Ni3Co3FePt (P4mm), (001) in-plane biaxial strain of -0.5% by PET-OMat-S (machine-learned potential) -> average volume per atom 11.6 Å³/atom
PbGe (R-3m) by GGA-PBE -> average volume per atom 30.2 Å³/atom
Pt2FeMn (Pmmm), uniaxially strained by +1.6% along [010] by GGA-PBE -> average volume per atom 14.3 Å³/atom
Sc2O3 (R-3c), under 2 GPa by GGA-PBEsol -> lowest q = 0 optical phonon frequency ν_opt (minus sign if imaginary) 209.3 cm^-1, one-third of the trace of the high-frequency dielectric tensor 4.828, n_avg (long-wavelength limit, mean over directions) 2.197, birefringence Δn (ne − no) -0.086 [lab value: Sc2O3 (Ia-3) at ambient pressure: electronic permittivity = 4 (square of refractive index); Sc2O3 (phase not stated) at ambient pressure: refractive index = 1.994 (at 589 nm, only one index listed)]
ordered Sn0.25Ge0.25Si0.5O2 (I-4m2) by SevenNet-l3i5 (machine-learned potential) -> average volume per atom 10.3 Å³/atom
In3GaSe3S (P3m1), +1% biaxial strain in the (0001) plane by HSE -> computed band gap 0.96 eV
Co2GeSi2 (I4/mmm) by MACE-MPA-0 (machine-learned potential) (remark: without LO-TO splitting) -> highest-frequency Γ mode without LO–TO splitting 406 cm^-1
ordered Si2.5Ge0.5C2 (Imm2) by r²SCAN -> length of lattice vector a 3.159 Å, b 16.44 Å, unit cell dimension c 4.592 Å, D_calc 3.637 g/cm³, avg. NN distance rNN 1.943 Å, shortest Ge nearest-neighbour distance 2.271 Å
willemite-II Si3N4 (I-43d), uniaxially strained by +1.2% along [111] by HSE06@PBE -> computed band gap 5.46 eV [lab value: unstrained Si3N4 (amorphous): band gap = 5.0 eV (298 K)]
HfTaSe4 (C2/m), -1% biaxial strain in the (001) plane by PBE+D3(BJ) -> longest Hf–X distance (X = first-shell neighbor) 2.653 Å, strain perpendicular to the (001) plane 0.623 %
AlGa2P3 (I-4m2), under 2 GPa by GGA-PBE -> lowest q = 0 optical phonon frequency ν_opt (minus sign if imaginary) 95.89 cm^-1, one-third of the trace of the high-frequency dielectric tensor 9.597, n_avg (long-wavelength limit, mean over directions) 3.098
InS (Fm-3m) by MACE-MPA-0 (machine-learned potential) -> Hill shear modulus 17.56 GPa, Young's modulus (Voigt–Reuss–Hill average) 47.43 GPa, C11 91.06 GPa, C12 33.74 GPa, C44 12.51 GPa
cubic HfO2 (Fm-3m) by GGA-PBE -> lowest q = 0 optical phonon frequency ν_opt (minus sign if imaginary) 224.9 cm^-1
cubic spinel In2CdO4 by GGA-PBE -> average volume per atom 14.4 Å³/atom [lab value: volume = 13.75 Å³/atom (diffraction)]
LiH (Fm-3m) by GGA-PBE -> length of lattice vector a 3.998 Å, D_calc 0.826 g/cm³, avg. NN distance rNN 1.999 Å [lab value: a = 4.08 Å (NaCl type, 298 K), density = 0.77 g/cm³ (rock salt, X-ray density)]
BaSrTi2O6 (Cm) by WC (remark: doubtful: it includes the strain energy of another functional's geometry) -> total-energy difference E − E_P4/mmm 1.20 meV atom⁻¹
B20 CoSi by GFN1-xTB (tight binding) -> average volume per atom 11.5 Å³/atom
wurtzite GaAs by GFN1-xTB (tight binding) -> C44 21.85 GPa, Poisson's ratio from the Hill-averaged bulk and shear moduli 0.277, empirical-model Hv 4.289 GPa, isotropic aggregate VP 4.295 km/s, aggregate shear-wave velocity VS 2.387 km/s, Debye temperature from elastic wave velocities 274.0 K [lab value: GaAs (F-43m): Poisson's ratio = 0.25, Knoop hardness = 7.35 GPa (Knoop microindentation), longitudinal speed of sound = 5.24 km/s, transverse speed of sound = 3.35 km/s (300 K); GaAs (phase not stated): Debye temperature = 345 K (listed as high-temperature value)]
Sn3Ti5 (P63/mcm), (0001) in-plane biaxial strain of -2.4% by GGA-PBE -> electronic DOS in a window of about ±0.4 eV centered on the Fermi energy 0.958 states/eV per atom, total energy per atom referenced to zero strain 21.06 meV atom⁻¹, mean in-plane stress σ∥ (positive = tensile) -7.347 GPa
Zr2PbSrO6 (Pmm2) by HSE06@PBE -> computed band gap 4.73 eV
θ-Al2Cu (I4/mcm) by DFT-LDA -> average volume per atom 14.1 Å³/atom [lab value: volume = 14.96 Å³/atom (diffraction)]
Ga2AlN3 (P3m1) by GGA-PBE -> D_calc 5.065 g/cm³, avg. NN distance rNN 1.933 Å, length of lattice vector a 3.182 Å, unit cell dimension c 7.795 Å, N-site bond length averaged over the 4 nearest neighbours 1.949 Å
InAgCs2Cl6 double perovskite, uniaxially strained by -2% along [111] by GGA-PBEsol -> computed minimum direct band gap 0.782 eV
w-AlN, under 10 GPa by GGA-PBEsol -> computed band gap 4.45 eV [lab value: AlN (2H, P63mc) at ambient pressure: band gap = 6.2 eV (300 K)]
ReMoTe4 (P-6m2) by DFT-LDA -> electronic DOS in a window of about ±0.2 eV centered on the Fermi energy 0.660 states/eV per atom, largest on-site spin moment 0.000 Bohr magnetons
ScGeSbTe4 (P2) by DFT-LDA (remark: doubtful: it includes the strain energy of another functional's geometry) -> heat of formation -0.39 eV per atom
Cu2AgCo (P4/mmm) by GGA-PBE -> length of lattice vector a 2.665 Å, unit cell dimension c 7.461 Å, D_calc 9.209 g/cm³, avg. NN distance rNN 2.562 Å, shortest Co nearest-neighbour distance 2.528 Å, longest Co–X distance (X = first-shell neighbor) 2.665 Å
Bi2CuSn (Pm) by r²SCAN -> electronic DOS in a window of about ±0.2 eV centered on the Fermi energy 0.494 states/eV per atom
Li2H2SeO5 (P21) by GGA-PBE -> computed minimum direct band gap 4.155 eV
ordered AlAs0.5Sb0.5 (P-4m2) by GGA-PBEsol -> average volume per atom 26.3 Å³/atom
BiCo2AsO6 (Cmcm) by PBE+U -> length of lattice vector a 8.014 Å, b 12.47 Å, unit cell dimension c 5.463 Å
WS2 (P63/mmc), -1.2% biaxial strain in the (0001) plane by HSE06@PBE -> computed band gap 1.36 eV [lab value: WS2 (layered van der Waals crystal, P63/mmc): band gap = 1.4 eV (300 K, ionic liquid-gated ambipolar transistor transfer curves)]